Simulation summary

Al2 Ca4 Sb2 Se3 in R-3m was studied in DFT-r2SCAN, where its B0 equals 51 GPa.

K1 Si1 Sr1 Te3 in C2/m was studied in DFT-r2SCAN, where its B0 equals 18 GPa.

eta-Mo3Ni3C was studied in DFT-r2SCAN, where its B0 equals 283 GPa.

Within DFT-r2SCAN, Sb2SiO5 in P21/c is found to have a B0 of 11 GPa.

Cu3 O4 Rb2 in C2/m was studied in r2SCAN+U+rVV10, where its B0 equals 56 GPa.

When Na2S (antifluorite, Fm-3m) is measured, the bulk modulus is 49.4 GPa (isothermal, literature value used as model input). Within DFT-r2SCAN, anticotunnite sodium sulphide is found to have a B0 of 31 GPa.

Within r2SCAN+U+rVV10, Cu1 Fe3 O16 P4 in Pm is found to have a B0 of 64 GPa.

Within r2SCAN+rVV10, InGa2AlAs4 in I-42m is found to have a B0 of 71 GPa.

In experiments on TiB2 (P6/mmm), the bulk modulus is 247.5 GPa. Within DFT-r2SCAN, AlB2-type titanium diboride is found to have a B0 of 261 GPa.

Within DFT-r2SCAN, B18 Hg1 Mg11 O39 in P3m1 is found to have a B0 of 181 GPa.

Within DFT-r2SCAN, Fe1 Nb1 Si2 in Pbam is found to have a B0 of 179 GPa.

Al2 Mg1 N2 in R-3m was studied in DFT-r2SCAN, where its B0 equals 155 GPa.

copper(I) telluride (Cu2Te) in C2/m was studied in DFT-r2SCAN, where its B0 equals 28 GPa.

Ti1 W7 in P4/mmm was studied in DFT-r2SCAN, where its B0 equals 291 GPa.

Within DFT-r2SCAN, Ag1 Mo1 O3 in R-3c is found to have a B0 of 191 GPa.

Within DFT-r2SCAN, Nd1 Rh6 Sb4 in P-6m2 is found to have a B0 of 166 GPa.

Al2 Fe1 Re2 Ti1 in C2/m was studied in DFT-r2SCAN, where its B0 equals 193 GPa.

Cd2 Cu2 Ge1 S10 Zn5 in C2 was studied in r2SCAN+rVV10, where its B0 equals 78 GPa.

Ac1 Al9 Fe2 in P6/mmm was studied in DFT-r2SCAN, where its B0 equals 91 GPa.

Within r2SCAN+rVV10, In5 O18 Rh1 Te3 in C2 is found to have a B0 of 176 GPa.

Zr2NiN in Cmcm was studied in DFT-r2SCAN, where its B0 equals 183 GPa.

Within DFT-r2SCAN, Ba1 Mg3 Te5 Zn1 in P213 is found to have a B0 of 32 GPa.

Dy6 Ni16 Si7 in Fm-3m was studied in DFT-PBEsol, where its B0 equals 158 GPa.

F36 Ga8 Gd1 In3 in P-3 was studied in DFT-r2SCAN, where its B0 equals 37 GPa.